Computed values

Within DFT-r2SCAN, Ti2WAl (Fm-3m) is found to have a theoretical band gap of 0.0 eV.
vanadium rhenium chloride (VReCl6) (P31m) was studied in r2SCAN+U+rVV10, where its theoretical band gap equals 1.1 eV.
Within DFT-PBE, cubic CsClO4 (F-43m) is found to have a theoretical band gap of 5.3 eV.
Within G0W0 with spin-orbit coupling, potassium iridium sulfide (KIrS2) (R-3m) is found to have a theoretical band gap of 2.2 eV.
Within DFT-HSE06, copper fluoride (CuF2) (Pbca) is found to have a theoretical band gap of 5.0 eV.
Within DFT-HSE06, hexagonal Na3Sb (P63/mmc) is found to have a theoretical band gap of 1.0 eV. Experiment gives Na3Sb (P63/mmc) a band gap of 1.1 eV (hexagonal, n-type photocathode).
Ca2Be7N6 (R3) was studied in DFT-HSE06, where its theoretical band gap equals 3.7 eV.
thallium rhenium oxide (TlReO4) (I41/amd) was studied in DFT-r2SCAN, where its theoretical band gap equals 3.6 eV.
Li5MnN4 (I-42m) was studied in DFT-r2SCAN, where its theoretical band gap equals 1.0 eV.
Within DD-r2SCANH, lithium aluminum titanium oxide (LiAlTiO4) (Imma) is found to have a theoretical band gap of 5.5 eV.
strontium protactinium oxide (SrPa2O6) (Immm) (spin-restricted) was studied in DFT-r2SCAN, where its theoretical band gap equals 3.2 eV.
cesium copper bromide (CsCu2Br3) (Cmcm) was studied in DFT-HSE06, where its theoretical band gap equals 3.1 eV. As measured, it has an optical gap of 3.89 eV (powder, photoluminescence excitation peak at room temperature).
Sr2HfGeO6 (P4/mbm) was studied in r2SCAN+rVV10, where its theoretical band gap equals 3.0 eV.
Within DFT-HSE06, Mn3SeS2 (Cmcm) is found to have a theoretical band gap of 2.3 eV.
Ga4CdSb4Te (Imm2) was studied in DFT-r2SCAN, where its theoretical band gap equals 0.4 eV. Experimentally, Ga4CdSb4Te (alloy, F-43m) has a band gap of 0.8 eV (300 K, handbook value).
Within r2SCAN+U, Pb8BeMn8O11(BO3)7 (P1) is found to have a theoretical band gap of 1.0 eV.
Pt2SiS6 (P-31m) was studied in HSE06+D3, where its theoretical band gap equals 1.5 eV.
Within r2SCAN+rVV10, HfBeZn intermetallic (Immm) is found to have a theoretical band gap of 0.0 eV.
Rb2AgFeCl6 (P-3m1) was studied in r2SCAN+U+rVV10, where its theoretical band gap equals 1.3 eV.
Within DFT-HSE06, cesium rubidium lead iodide (CsRbPbI6) (F-43m) is found to have a theoretical band gap of 0.0 eV.
brucite (MgO2H2) was studied in DFT-HSE06, where its theoretical band gap equals 6.5 eV.
Within DFT-r2SCAN, RhPtO3F (Pm) is found to have a theoretical band gap of 0.3 eV.
Within r2SCAN+rVV10, KAg2VS4 (I-42m) is found to have a theoretical band gap of 0.0 eV.
Within DFT-HSE06, potassium zinc phosphide (KZnP) (P63/mmc) is found to have a theoretical band gap of 1.7 eV.